DFT results

DSH gives a Cl-on-O substitution in CrScSr3O6 (space group #167) (substituted fraction x = 1/24) (remark: not the ground state) a calculated largest spacing between adjacent energy levels near the Fermi level of 4.527 eV, a calculated electronic gap between occupied and empty levels of 1.119 eV, a total spin magnetic moment of the cell of 11 μB and a largest local magnetic moment (spin contribution) of 2.646 μB.
HSE06 predicts that a neutral Zn vacancy (site 4 of 4) in CdZn2Te3 (space group P3m1) (36-atom cell) (remark: doubtful: the moment doesn't fit the electron count, so bands are partly filled on this k-mesh) has a calculated largest spacing between adjacent energy levels near the Fermi level of 1.391 eV, a calculated electronic gap between occupied and empty levels of 0.000 eV, a total spin magnetic moment of the cell of 0.999 μB and a largest local magnetic moment (spin contribution) of 0.142 μB.
LDA gives Ge7Si3 (space group Cm) a calculated largest spacing between adjacent energy levels near the Fermi level of 0.350 eV and a calculated electronic gap between occupied and empty levels of 0.350 eV.
GW (G₀W₀@r²SCAN) gives TiSc2SrO6 (space group #31) a calculated largest spacing between adjacent energy levels near the Fermi level of 5.175 eV and a calculated electronic gap between occupied and empty levels of 5.175 eV.
DD-r²SCANH predicts that a neutral Se vacancy (next to 4 Mg) in Mg2CdZn2Se5 (space group P1) (30-atom cell) has a calculated largest spacing between adjacent energy levels near the Fermi level of 2.427 eV and a calculated electronic gap between occupied and empty levels of 2.427 eV.
HSE06 gives a Si-on-P substitution (site 2 of 2) in RbP2H3O6 (space group #2) (substituted fraction x = 1/4) a calculated largest spacing between adjacent energy levels near the Fermi level of 4.488 eV, a calculated electronic gap between occupied and empty levels of 2.200 eV, a total spin magnetic moment of the cell of 1 μB and a largest local magnetic moment (spin contribution) of 0.118 μB.
HSE06 gives a neutral Al vacancy defect in AlRuSr2O6 (space group #225) (supercell of 40 atoms) (remark: not the ground state; doubtful) a calculated largest spacing between adjacent energy levels near the Fermi level of 0.874 eV, a calculated electronic gap between occupied and empty levels of 0.874 eV, a total spin magnetic moment of the cell of 3 μB and a largest local magnetic moment (spin contribution) of 2.042 μB.
HSE06 predicts that an Ir-on-Co substitution (site 1 of 2) in Co3YO6 (space group #12) (substituted fraction x = 1/9) has a calculated largest spacing between adjacent energy levels near the Fermi level of 2.939 eV and a calculated electronic gap between occupied and empty levels of 2.939 eV.
HISS predicts that a N-on-O substitution (next to 2 La and 3 Y) in LuY4LaO9 (space group #8) (substituted fraction x = 1/27) (remark: doubtful) has a calculated largest spacing between adjacent energy levels near the Fermi level of 3.212 eV.
r²SCAN+D3(BJ) gives a Te-on-S substitution (site 6 of 8) in AsS2 (space group #4) (Te doping level: 3.12%) a calculated largest spacing between adjacent energy levels near the Fermi level of 1.204 eV and a calculated electronic gap between occupied and empty levels of 1.204 eV.
DD-r²SCANH gives a neutral Au-on-Rb antisite in RbK3Au2P2 (space group Pm) (32-atom cell) a calculated largest spacing between adjacent energy levels near the Fermi level of 2.011 eV and a calculated electronic gap between occupied and empty levels of 2.011 eV.
DD-PBE0 gives a W-on-Si substitution in 3C-SiC (substituted fraction x = 1/27) a calculated largest spacing between adjacent energy levels near the Fermi level of 1.298 eV, a total spin magnetic moment of the cell of 1.987 μB and a largest local magnetic moment (spin contribution) of 1.134 μB. Measurements on undoped SiC (β (cubic, 3C), F-43m) find a band gap of 2.3 eV.
r²SCAN+D3(BJ)-ATM predicts that AlSr3O4H (space group #140) has a calculated largest spacing between adjacent energy levels near the Fermi level of 5.230 eV and a calculated electronic gap between occupied and empty levels of 5.230 eV.
HSE06+D3(BJ) gives a neutral F interstitial in Hf3S5Te (space group #157) (supercell of 27 atoms) a calculated largest spacing between adjacent energy levels near the Fermi level of 1.506 eV and a calculated electronic gap between occupied and empty levels of 0.000 eV.
HISS predicts that a neutral Cl vacancy (site 4 of 5) in Li4CuCl5 (space group R3m) (40-atom cell) (remark: doubtful) has a calculated largest spacing between adjacent energy levels near the Fermi level of 2.070 eV.
PBEsol gives a neutral Se vacancy defect (site 1 of 2) in Li2RbCsSe2 (space group #99) (supercell of 48 atoms) a calculated largest spacing between adjacent energy levels near the Fermi level of 1.770 eV and a calculated electronic gap between occupied and empty levels of 0.757 eV.
r²SCANh gives an As-on-Al substitution in AlAgO2 (space group #194) (As doping level: 25%) a calculated largest spacing between adjacent energy levels near the Fermi level of 1.675 eV and a calculated electronic gap between occupied and empty levels of 1.675 eV. As measured, AlAgO2 (Pna21) has an optical gap of 2.95 eV (at an unstated temperature, on a powder).
WC gives a Ca-on-Ba substitution in double perovskite TaInBa2O6 (Ca doping level: 12.5%) a calculated largest spacing between adjacent energy levels near the Fermi level of 4.010 eV and a calculated electronic gap between occupied and empty levels of 4.010 eV.
PBEsol predicts that a La-on-Mg substitution (site 2 of 2) in Zn2CdMg3O6 (space group #115) (substituted fraction x = 1/12) has a calculated largest spacing between adjacent energy levels near the Fermi level of 0.915 eV and a calculated electronic gap between occupied and empty levels of 0.000 eV.
HSE06 gives Ca substituting for In in In2Ge2O7 (space group Fd-3m) (1 in 8) (remark: doubtful: the k-mesh, or the interpolation on it, may be too coarse) a calculated largest spacing between adjacent energy levels near the Fermi level of 2.867 eV and a calculated electronic gap between occupied and empty levels of 0.000 eV. In the lab, undoped In2Ge2O7 (C2/m) shows a band gap of 4.43 eV.
HSE06 gives neutral antisite Ga on the P sublattice (site 2 of 3) in Al2Ga2NP3 (space group #1) (supercell of 32 atoms) a calculated largest spacing between adjacent energy levels near the Fermi level of 0.352 eV and a calculated electronic gap between occupied and empty levels of 0.352 eV.
r²SCAN50 gives Ba2ZrTiO6 (space group Fm-3m) a calculated largest spacing between adjacent energy levels near the Fermi level of 7.356 eV and a calculated electronic gap between occupied and empty levels of 7.356 eV. As measured, Ba2ZrTiO6 (alloy, Pm-3m) has a band gap of 3.3 eV (diffuse reflectance).
PBEsol gives PdCaSeO6 (space group #149) a calculated largest spacing between adjacent energy levels near the Fermi level of 1.814 eV and a calculated electronic gap between occupied and empty levels of 1.814 eV.
HSE06 gives a Fe-on-Al substitution in chalcopyrite AlCuS2 (substituted fraction x = 1/8) (remark: doubtful) a calculated largest spacing between adjacent energy levels near the Fermi level of 1.549 eV. In the lab, AlCuS2 (I-42d) shows a band gap of 3.55 eV (as the free exciton's energy, at 10 or 77 K, by photoluminescence, on a single crystal).